Formula	Symmetry	Case	measured	Theory	Remark	Volume per atom [Å^3/atom]
Al5NAs2Bi2	R3m	-	-	PBEsol	-	23.3
Ag2SiO3	P2_12_12_1	+1.5% biaxial strain parallel to (001)	unstrained Ag2SiO3 (P212121): volume = 13.35 Å³/atom (diffraction)	SevenNet-l3i5 (machine-learned potential)	-	14.1
AlIn2Se3	P1	-	-	HSE06+D3	-	28.4
AgCuAl2S4	I-42m	+1% biaxial strain parallel to (001)	-	SevenNet-l3i5 (machine-learned potential)	-	20.3
Zr2TiPtSe8	P2/m	-	-	rev-vdW-DF2	-	23.3
ordered SnTe0.2Se0.8	C2/m	under an applied pressure of 3 GPa	-	LDA	-	26.0
Cu3BiTe4	P-43m	-	-	r2SCAN	-	28.7
NiS2	P-3m1	-	NiS2 (Pa-3): volume = 15.33 Å³/atom (diffraction)	rev-vdW-DF2	-	15.1
La5Ga4	C2/m	-	-	r2SCAN	-	28.6
Fe14CoCd	Cmmm	-	-	PBEsol	-	11.4
RbLi2BrCl2	Immm	+1.6% uniaxial strain along [010]	-	PBEsol	-	23.9
Li2SrCaMg2Si2N6	C2	-	-	HSE06	-	11.9
C8H32B6CrO2	P21/c	at 6 GPa	C8H32B6CrO2 (P21/c) at ambient pressure: volume = 8.84 Å³/atom (193 K, diffraction)	r2SCAN+rVV10	not the ground state; doubtful: the run may have ended in a false, metastable or unconverged electronic or spin state	6.4
Ti4Mo3	Cm	-	-	PBEsol	-	15.7
CaZr4N5	I4/m	-	-	HSE06	-	12.2
Y3ScGa2Se6	Cm	-	-	PBEsol	-	23.1
SiCl4	I-43m	-	-	SevenNet-l3i5+D3(BJ) (machine-learned potential)	-	33.4
Sb2STe2	Cm	-	-	LDA	-	27.9
C6H4N2O4	P2_1/c	-	volume = 10.37 Å³/atom (90 K, diffraction)	r2SCAN+D3(BJ)	-	10.1
BaTa4C6	P4/mmm	-	-	PBEsol	-	14.8
Ta3Nb4C2N5	R3m	-	-	MACE-MPA-0 (machine-learned potential)	-	11.1
Ca2CdAsBi	Cmc21	-	-	HSE06	-	28.2
Ir7Sb	Fm-3m	-	-	r2SCAN	-	14.9
Mn4Fe2GeSi	P-4m2	-1.2% biaxial strain parallel to (001)	-	PBEsol	doubtful	10.8